Calculated properties

In experiments on TiO2 (anatase, I41/amd), the ionisation energy is 7.3 eV (valence band maximum relative to vacuum). the titanium dioxide (010) surface in Pnma, orthorhombic (t$_{film}$ = 5.7 Å) was studied in DFT-HSE06, where its ionisation energy equals 8.92 eV.
Cs5RbAu2Ge8 in Pm was studied in MACE-MPA-0 (machine-learned potential), where its E$_{f}$ equals -0.28 eV/atom.
Measurements on Co2FeSi (Fm-3m) find an ordered moment of 2.6 μB (L2_1 full Heusler, for Fe, 300 K, XMCD at L2). Co2FeSi in Fm-3m was studied in DFT-PBE, where its maximum site-projected spin moment equals 2.781 μ_B.
Within PET-OMAD-S (machine-learned potential), a $\mathrm{N_{C}}$ center in In$_{2}$CTe in R3m, rhombohedral (1-in-7 replacement) is found to have an energy of substitution of -1.47 eV.
Within DFT-PBE, the iron diantimonide (010) surface in Pnnm, orthorhombic (t$_{film}$ = 9.8 Å) is found to have a magnetization M of 0.49 Bohr magnetons per atom.
Within r2SCAN+SOC, the PbBi (110) surface in P4/mmm, tetragonal (t$_{film}$ = 7.5 Å) is found to have a work function φ of 3.95 eV.
Within DFT-PBEsol, the sodium antimonite (001) surface in C2/c, monoclinic (t$_{film}$ = 10.9 Å) is found to have an electron affinity of 3.22 eV.
As measured, bulk Si (Fd-3m) has a smallest direct gap of 3.29 eV (single crystal, 300 K, low-field Schottky-barrier electroreflectance). the R8 silicon (11$\bar{2}$0) surface (d$_{slab}$ = 11.7 Å, hydrogen termination) was studied in DFT-HSE06, where its computed smallest direct gap equals 1.155 eV.
the MgCd$_{2}$S$_{2}$Se (11$\bar{2}$0) surface in P3m1, trigonal (t$_{film}$ = 6.3 Å) was studied in HSE06@PBE, where its computed smallest direct gap equals 2.905 eV.
Within DFT-HSE06, the (11-20) surface of BAlP2 in R3m (3.5 Å film) is found to have a computed energy gap of 2.37 eV.
Within PBE+D3(BJ), a neutral Mo vacancy (site 1 of 2) in W2Mo2SSe7 in Cm (24-atom cell) is found to have a mean outward relaxation of the nearest neighbours around the defect of -0.013 Å and a max. displacement of host atoms of 0.500 Å.
A nanosheet of HfZrSe$_{2}$Te$_{2}$ in Pm, monoclinic (number of layers: 2) was studied in PBE+D3(BJ) (remark: doubtful), where its work function φ equals 4.82 eV.